Calculated properties

tetragonal MnRu<sub>2</sub>O<sub>6</sub> [P4<sub>2</sub>/mnm]
functional: r²SCAN
site magnetic moment (max.): 2.54 μB
magnetic polarization J: 0.00 T

GaCr2VN2 [P-6m2]
functional: r²SCAN
site magnetic moment (max.): 2.22 μB
magnetic polarization J: 0.00 T
Fermi-level spin polarization magnitude: 0.00 %
energy of the lowest non-ferromagnetic order relative to the ferromagnetic state: -186 meV per magnetic atom

monoclinic MnTiN<sub>2</sub> [P2/c]
functional: r²SCAN
site magnetic moment (max.): 3.91 μB
magnetic polarization J: 0.00 T
Fermi-level spin polarization magnitude: 0.00 %
energy of the lowest non-ferromagnetic order relative to the ferromagnetic state: -69 meV per magnetic atom

orthorhombic Ti<sub>2</sub>V<sub>3</sub>P<sub>5</sub> [Cmcm]
functional: r2SCAN+rVV10
site magnetic moment (max.): 1.24 μB

cubic AcRuO<sub>3</sub> [Pm-3m]
functional: r²SCAN
remark: the magnetic order is undecided
site magnetic moment (max.): 0.52 μB
magnetic polarization J: 0.00 T
Fermi-level spin polarization magnitude: 0.00 %
energy of the lowest non-ferromagnetic order relative to the ferromagnetic state: -3 meV per magnetic atom

LaCoInO5 [P21/c]
functional: r2SCAN+U
site magnetic moment (max.): 2.94 μB
magnetic polarization J: 0.00 T
energy of the lowest non-ferromagnetic order relative to the ferromagnetic state: -29 meV per magnetic atom

Cu2Be7O9 [P-4b2]
functional: r2SCAN+U
site magnetic moment (max.): 0.64 μB
magnetic polarization J: 0.00 T
energy of the lowest non-ferromagnetic order relative to the ferromagnetic state: -36 meV per magnetic atom

cubic MgTi<sub>2</sub>Te<sub>4</sub> [Fd-3m]
functional: r2SCAN+rVV10
site magnetic moment (max.): 0.95 μB
magnetic polarization J: 0.11 T
Fermi-level spin polarization magnitude: 100 %
energy of the lowest non-ferromagnetic order relative to the ferromagnetic state: 12 meV per magnetic atom

tetragonal Fe<sub>3</sub>S<sub>2</sub>I<sub>5</sub> [I-4]
functional: r2SCAN+U+rVV10
site magnetic moment (max.): 3.73 μB
magnetic polarization J: 0.00 T
energy of the lowest non-ferromagnetic order relative to the ferromagnetic state: -181 meV per magnetic atom

rhombohedral LiMgSc<sub>3</sub>V<sub>2</sub>N<sub>6</sub> [R3m]
functional: r²SCAN
site magnetic moment (max.): 1.39 μB
magnetic polarization J: 0.01 T
Fermi-level spin polarization magnitude: 43 %
energy of the lowest non-ferromagnetic order relative to the ferromagnetic state: -97 meV per magnetic atom

tetragonal MnFe<sub>4</sub>B<sub>2</sub>P [I4/mcm]
functional: r²SCAN
site magnetic moment (max.): 2.69 μB
magnetic polarization J: 1.67 T
Fermi-level spin polarization magnitude: 23 %
energy of the lowest non-ferromagnetic order relative to the ferromagnetic state: 25 meV per magnetic atom
experimental value: MnFe4B2P (alloy, tetragonal Cr5B3 type, I4/mcm): saturation moment per atom 0.9387 μB (5 K, SQUID magnetometry)

Sr2YMnO5 [Pmma]
functional: r2SCAN+U
site magnetic moment (max.): 3.11 μB
magnetic polarization J: 0.00 T
energy of the lowest non-ferromagnetic order relative to the ferromagnetic state: -10 meV per magnetic atom